First-principles data

## Bi2Sb2SeTe5, 2D sheet
DFT (LDA) results
ionization potential: 5.45 eV

## CdMg2ZnO4 (Pm)
DFT-PBEsol results
density: 4.681 g/cm³
mean distance to the nearest neighbour: 1.990 Å
lattice constant a: 5.320 Å
lattice constant b: 3.329 Å
lattice constant c: 5.816 Å
β of the conventional cell: 90.41 °

## Sn2Ge5Si (R3m, #160)
DFT-PBEsol results
lattice constant a: 4.152 Å
lattice constant c: 40.66 Å

## C3Si5 (R3m, #160), (11-20) slab, d_slab = 6.4 Å
WC results
work function: 4.68 eV

## hafnium zirconium platinum sulfide Hf2ZrPtS8 (P-1, #2)
PBE+D3(BJ) results
remark: doubtful: the cell and its end members may not have kept one structure
energy of mixing from HfPtS4 and HfZrS4 in the C2/m structure: 32.24 meV/atom

## Heusler MnNi2Sb (Fm-3m), (110) surface, 4.2 Å film
DFT (LDA) results
density of states within about 0.2 eV of the Fermi level: 0.847 states/eV per atom
spin polarisation near the Fermi level: -12.39 %
largest spin moment on one atom: 3.504 μB

## BiSbTe3 (P2/m, #10)
PET-OMat-S+D3(BJ) (machine-learned potential) results
elastic Debye temperature: 156.9 K

## zirconium hafnium oxide Zr3HfO8 (Pmm2, #25), point defect Va_{O}^0 (site 5 of 6), supercell size: 24 atoms
DFT (r2SCAN) results
theoretical widest gap near the Fermi level: 2.678 eV
theoretical gap between filled and empty levels: 1.310 eV

## titanium trisulfide (P21/m, #11), 2D sheet, N = 3 layers
rVV10 results
theoretical band gap: 0.32 eV
experimental value: bulk TiS3 (P21/m): band gap = 1.3 eV

## intermetallic RhCo2 (P-6m2, #187)
MACE-MPA-0 (machine-learned potential) results
elastic constant C44: 85.47 GPa
Poisson's ratio (Hill average): 0.290

## In2AlGaP3As (Amm2, #38)
hybrid DFT (HSE06) results
theoretical widest gap near the Fermi level: 1.564 eV
theoretical gap between filled and empty levels: 1.564 eV

## Nb2Cr2CN (P4mm), (110) surface, 8.6 Å film
DFT-PBE results
remark: doubtful
work function: 3.87 eV

## FeSi-type ruthenium monosilicide, point defect Si_{Ru}^0, supercell size: 32 atoms
AM05 results
theoretical gap between filled and empty levels: 0.000 eV

## bismuth oxytelluride (I4/mmm, #139)
DFT-PBE results
theoretical band gap: 0.00 eV

## MgCdZnO3 (P21/m)
hybrid DFT (HSE06) results
theoretical smallest direct gap: 2.758 eV

## MoSeTe (P3m1, #156)
DFT (LDA) results
remark: doubtful: the gap is so narrow that the bands may be crossed or inverted
theoretical smallest direct gap: 0.777 eV

## zinc germanium arsenide, thin film exposing the (110) face, thickness ≈ 8 Å, P substituted for the outermost As
DFT (LDA) results
theoretical band gap: 0.38 eV

## Pb2CdAs2 (Cmc21), (100) surface, 6.7 Å film
DFT-PBE results
ionization potential: 4.08 eV

## intermetallic LiRuGa2 (Fm-3m, #225), (110) slab, d_slab = 6.4 Å
DFT (r2SCAN) results
density of states within about 0.2 eV of the Fermi level: 0.462 states/eV per atom

## germanium monosulfide, 2D sheet
DFT-PBE results
ionization potential: 4.57 eV

## CuAu-ordered AlGaN2 (P-4m2)
rSCAN results
remark: doubtful: it includes the strain energy of another functional's geometry
energy of mixing from GaN and AlN in the F-43m structure: 0.515 meV/atom

## intermetallic CsNaAu2 (P4/mmm, #123), (110) slab, d_slab = 11.1 Å
DFT-PBEsol results
remark: doubtful: it includes the strain energy of another functional's geometry
surface energy: 0.34 J/m2

## Ag8SnSe6 (Pmn21), Co substituting for Ag (site 3 of 5), 1 in 16
PBE0 results
remark: doubtful: the moment doesn't fit the electron count, so bands are partly filled on this k-mesh
theoretical widest gap near the Fermi level: 0.701 eV
theoretical gap between filled and empty levels: 0.000 eV
net spin moment of the cell: 2.5 μB
largest spin moment on one atom: 2.343 μB
experimental value: undoped Ag8SnSe6 (Pmn21): band gap = 0.8 eV (powder, optical absorption)

## zincblende gallium arsenide (F-43m, #216), (110) slab, d_slab = 4.0 Å
DFT-PBEsol results
ionization potential: 5.26 eV
experimental value: ionisation energy = 5.47 eV ((110) face, 300 K, photoelectric threshold)